Crystal & Space group & Case & Theory & Remark & Result & measured \\
\hline
BaInO3 & Pm-3m & - & LDA & - & theoretical band gap 0.00 eV & - \\
monoclinic Sb4S5Te & C2/m & - & r²SCAN+SOC & - & volume per atom 34.8 Å³/atom & - \\
orthorhombic Zn3STe2 & C222 & - & PBEsol & - & minimum optical phonon frequency ω_min at the Γ point (imaginary modes negative) 43.59 cm⁻¹; mean κ_lat (T = 300 K) 3.267 W/m-K; direction-averaged lattice contribution to the thermal conductivity at room temperature with every element isotopically pure 3.304 W/m-K & - \\
Pt2CuAl & I4/mmm & - & PET-MAD-S 1.6 (machine-learned potential) & - & bulk elastic modulus 192 GPa & - \\
tetragonal MgZnSn2As4 & I-4 & under biaxial strain of +1% in the (100) plane & r2SCAN & - & minimum optical phonon frequency ω_min at the Γ point (imaginary modes negative) 65.93 cm⁻¹ & - \\
trigonal In3Ga3N4As2 & P3m1 & - & optB88-vdW & doubtful: it includes the strain energy of another functional's geometry & E_form -0.12 eV per atom & - \\
rhombohedral bismuth ferrite & - & under biaxial strain of -3% in the (0001) plane & MACE-MPA-0 (machine-learned potential) & - & volume per atom 12.6 Å³/atom & unstrained BiFeO3 (R3c): volume 12.48 Å³/atom (diffraction) \\
KRbSrZn2Se4 & Cm & - & r²SCAN+D4 & - & mean electronic dielectric constant ε_∞ 4.447; polarization-averaged long-wavelength refractive index 2.109 & - \\
cubic K3TeO4Cl & P-43m & - & r2SCAN & - & minimum optical phonon frequency ω_min at the Γ point (imaginary modes negative) 76.53 cm⁻¹ & - \\
orthorhombic Mo2AsP & Imm2 & - & SevenNet-0 (machine-learned potential) & - & Hill shear modulus 35.36 GPa; VRH Young's modulus 99.00 GPa; polycrystalline Poisson's ratio ν (Hill average) 0.400; longitudinal acoustic velocity (polycrystalline average) 5.224 km/s; shear sound speed (polycrystalline) 2.133 km/s; Debye characteristic temperature from elastic data 285.9 K & - \\
hexagonal Co3Si & P6_3/mmc & - & PBEsol & without LO-TO splitting & ω_max(Γ) 374 cm⁻¹ & - \\
KRhSe2 & P-3m1 & - & r2SCAN & - & density 5.385 g/cm^3; mean nearest-neighbour distance 2.716 angstrom; length of lattice vector a 3.835 angstrom; cell parameter along the c axis 7.263 angstrom; avg. NN distance at the K site (8 neighbors) 3.358 angstrom & - \\